DFT results

compound, symmetry, case, method, remark, result, experiment
Ba2Zn3As2O2, "I4/mmm, No. 139", -, SevenNet-0 (machine-learned potential), without LO-TO splitting, highest-frequency Γ mode without LO–TO splitting 353 cm⁻¹, -
Hf3SnO8, "P-4m2, No. 115", -, r²SCAN, -, heat of formation -3.34 eV atom⁻¹, -
Hf2Ta5N7, "C2/m, No. 12", -, PBE, -, D_calc 14.59 g/cm³; nearest-neighbor distance averaged over all atoms 2.198 Å; a 10.49 Å; cell parameter along the b axis 3.128 Å; lattice parameter c 9.482 Å; β (conventional cell) 96.06 deg, -
InGa2PAs2, "P3m1, No. 156", -, LDA, -, shear modulus (VRH average) 39.07 GPa; VRH-averaged elastic modulus E 99.01 GPa; stiffness matrix element C11 126.9 GPa; stiffness matrix element C12 43.83 GPa; stiffness matrix element C13 37.98 GPa; stiffness matrix element C33 144.6 GPa, -
CrFeBr6, -, sheet, PBEsol, -, maximum spin magnetic moment on a single atom 3.645 Bohr magnetons, -
L12 TaCo3, Pm-3m, -, LDA, -, DOS near EF (about ±0.2 eV) 0.983 states/eV per atom; average vF 2.665 10⁵ m/s, -
LaSb5O12, "R-3m, No. 166", -1.2% equibiaxial strain in (0001), revPBE, -, volume per atom 15.2 Å³/atom, "unstrained LaSb5O12 (R-3m): volume = 13.96 Å³/atom (293 K, diffraction)"
CuGaO2, "P4mm, No. 99", -, LDA, -, DOS near EF (about ±0.2 eV) 0.349 states/eV per atom, -
Mn3Se2, "P4mm, No. 99", -, PET-OMat-S (machine-learned potential), -, volume per atom 16.6 Å³/atom, -
TiNbGe2, "Pmm2, No. 25", -, WC, -, DOS near EF (about ±0.2 eV) 0.508 states/eV per atom; average vF 5.231 10⁵ m/s, -
TaTiC2, "P4/mmm, No. 123", uniaxially strained by +2.4% along [100], PBEsol, -, lattice parameter c 4.345 Å; D_calc 9.880 g/cm³; nearest-neighbor distance averaged over all atoms 2.173 Å; shortest Ti–X distance (X in the first shell) 2.173 Å; maximum first-shell bond length around titanium 2.212 Å; strain averaged over the two transverse directions -0.517 %, -
AlBNAs, "R3m, No. 160", -, r²SCAN, doubtful: it includes the strain energy of another functional's geometry, heat of formation -0.70 eV atom⁻¹, -
LiInO2, "P4/mmm, No. 123", -, rev-vdW-DF2, -, volume per atom 10.4 Å³/atom, -
cubic CsPbBr3, -, "+2.25% shear, axes [001] and [110]", PBEsol, -, hole effective mass mh* harmonically averaged over directions 0.137 m_0; E_strain 0.254 meV/atom; shearing stress 0.089 GPa, unstrained CsPbBr3 (Pnma): hole mass = 0.26 m_e (angle-resolved photoelectron spectroscopy)
ZnSnO3, "R32, No. 155", -, PBE+D3(BJ), -, lowest zone-center optical phonon frequency (negative if imaginary) 90.52 cm⁻¹, -
SiO2, "Fd-3m, No. 227", -, PBEsol+SOC, -, calculated energy gap 5.47 eV, "SiO2 (hexagonal, P3121): band gap = 8.9 eV (direct)"
ZnN2, "I4/mmm, No. 139", -, RPBE, -, volume per atom 21.2 Å³/atom, -
Ge4STe3, "Pm, No. 6", "+4.5% biaxial strain in (010), no Poisson relaxation", r²SCAN+rVV10, "doubtful: the cells may differ in a second way, such as a distortion that only some of them made, so their differences needn't come from the stated change", calculated energy gap 0.46 eV, -
HfSiTe, -, "sheet, +2% biaxial strain in its plane", optB88-vdW, without LO-TO splitting, highest-frequency Γ mode without LO–TO splitting 314 cm⁻¹, -
pyrochlore Cd2Sb2O7, -, uniaxially strained by +3% along [001], HSE06@PBE, -, calculated energy gap 1.97 eV, -
InGa5N6, "P31m, No. 157", -1% equibiaxial strain in (10-10), HSE06@PBE, -, calculated minimum vertical band gap 2.662 eV, -
WRe2S6, -, sheet, MACE-MPA-0 (machine-learned potential), -, heat of formation -0.54 eV atom⁻¹, -
CrZrCN, "R3m, No. 160", -, r²SCAN, not the ground state; doubtful: it includes the strain energy of another functional's geometry, heat of formation -0.93 eV atom⁻¹, -
MgGeN2, "P3m1, No. 156", "+4.5% shear, axes [1-100] and [0001]", PBEsol, -, nearest-neighbor distance averaged over all atoms 1.872 Å; shortest Mg–X distance (X in the first shell) 1.981 Å; maximum first-shell bond length around magnesium 2.150 Å, -